First-principles data

r²SCAN predicts that pyrochlore Lu2V2O7 (Fd-3m) (at 2 GPa) has a lattice constant a of 9.889 Å, a density of 7.744 g/cm³, a mean distance to the nearest neighbour of 1.986 Å, a shortest distance from O to its first shell of neighbours of 1.927 Å, a longest distance from O to its first shell of neighbours of 2.141 Å and a change in volume of -0.902 %. In the lab, Lu2V2O7 (cubic, Fd-3m) at ambient pressure shows a = 9.923 Å. GGA-PBEsol predicts that CdZnSnO4 (Pmma) (under uniaxial strain of -3% in the [001] direction, other dimensions fixed) has a uniaxial stress, positive in tension of -6.274 GPa. r²SCAN+D3(BJ) predicts that C6Al2Cl10N2S4 (P-1) (at 2 GPa) has a lattice constant a of 6.654 Å, a lattice constant b of 6.917 Å, a lattice constant c of 11.27 Å, a density of 2.252 g/cm³, a mean distance to the nearest neighbour of 1.757 Å and a shortest distance from N to its first shell of neighbours of 1.338 Å. In experiments on C6Al2Cl10N2S4 (P-1), a = 7.202, b = 7.229, c = 11.284 Å (293 K, X-ray diffraction, on the paper's own axes). GGA-PBEsol gives Ni5PdIn9 (P31m) a density of states within about 0.4 eV of the Fermi level of 0.333 states/eV per atom, a shear modulus (Hill average) of 50.55 GPa, a Young's modulus (Hill average) of 131.6 GPa, an elastic constant C11 of 168.7 GPa, an elastic constant C12 of 90.08 GPa and an elastic constant C13 of 64.81 GPa. SevenNet-l3i5 (machine-learned potential) predicts that Hf2Ni2Au (P4/mbm) has a volume of 16 Å³/atom. r²SCAN+rVV10 predicts that Au2Bi2ZrO4Se2 (I4/mmm) (remark: doubtful) has a mean electron mass of 0.31 m_e. GAM predicts that CsK2OCl (P4/mbm) has an energy of formation of -1.2 eV/atom. SG4 predicts that NaLi2IrH6 (P-3m1) (remark: doubtful) has a hole mass (harmonic mean over directions) of 2.188 m_e.